| compound | space group | case | method | remark | result | experiment |
|---|---|---|---|---|---|---|
| rhombohedral ZrTi₂Cr₂N₅ | R3m | - | r2SCAN | doubtful: it includes the strain energy of another functional's geometry | formation energy per atom -1.46 eV atom⁻¹ | - |
| cubic Mo₂Co | Fm-3m | - | PBE | not the ground state | lattice parameter a 5.736 Å; D_calc 8.830 g/cm3; mean nearest-neighbour (NN) spacing 2.484 Å; shortest center-to-vertex distance in the Co coordination polyhedron 2.484 Å; largest Co–ligand distance in the first coordination shell 2.484 Å | - |
| LuCrO3 | Pnma | at 9 GPa | r2SCAN | not the ground state | largest local spin magnetic moment μ_spin 2.341 μ_B | LuCrO3 (Pnma): ordered moment = 2.76 μB (for Cr, at 1.5 K, by neutron diffraction, on a powder) |
| 4H-silicon carbide | - | - | rev-vdW-DF2 | - | calculated smallest valence-to-conduction band gap at the same k-point 3.368 eV | SiC (3C, F-43m): smallest direct gap = 6.0 eV (298 K) |
| tetragonal CsGaF₄ | I-4m2 | - | PBEsol | - | elastic constant C44 9.15 GPa | - |
| orthorhombic Ge₂ZrTiO₆ | Pmm2 | - | PBEsol | - | lattice parameter a 3.862 Å; cell parameter along the b axis 7.657 Å; length of lattice vector c 4.419 Å; D_calc 4.833 g/cm3; mean nearest-neighbour (NN) spacing 1.948 Å | - |
| hexagonal Y₂InGaO₆ | P-6m2 | ε_[1-100] = +2%, uniaxial | HSE06@PBE | - | calculated smallest valence-to-conduction band gap at the same k-point 4.210 eV | - |
| monoclinic GaAl₅P₂Sb₄ | Cm | - | PET-OMat-S (machine-learned potential) | without LO-TO splitting | ω_max(Γ) 362 cm-1 | - |
| BeCd2ZnSe4 | Pm | +0.75% biaxial strain in the (100) plane | revPBE | - | m_e* 0.11 m_0 | - |
| tetragonal Ca₆SnGeO₂ | P4/mmm | - | LDA | - | min. optical phonon freq. at Γ (imag. as negative) 54.15 cm-1 | - |
| tetragonal CuMgS₂ | P-4m2 | - | LDA | without LO-TO splitting | ω_max(Γ) 363 cm-1 | - |
| monoclinic ZrTiO₄ (zirconium titanate) | P2₁/m | 3 GPa | PBEsol | doubtful: the cell's symmetry or starting geometry may have kept it from a lower structure | mean atomic volume 10.7 Å3/atom | - |
| NaTi3Se6 | P-3m1 | - | r2SCAN+rVV10 | - | electronic density of states near the Fermi level (within about 0.2 eV) 0.417 states/eV per atom | - |
| trigonal ZnSiSb₂ | P3m1 | ε_[0001] = +2.4%, uniaxial | PBE | - | mean transverse normal strain -0.432 % | - |
| cubic MgAg₂In | Fm-3m | ε_[111] = -4.5%, uniaxial | PBEsol | doubtful | elastic strain energy 19.98 meV/atom | - |
| trigonal Sn₅Ge₃Si₄ | P3m1 | - | PET-OMat-S (machine-learned potential) | - | Voigt–Reuss–Hill shear modulus 30.75 GPa; isotropic Young's modulus in the Voigt–Reuss–Hill (VRH) scheme 76.57 GPa; elastic constant C11 91.02 GPa; elastic constant C12 29.23 GPa; elastic constant C13 24.88 GPa; elastic constant C33 111.6 GPa | - |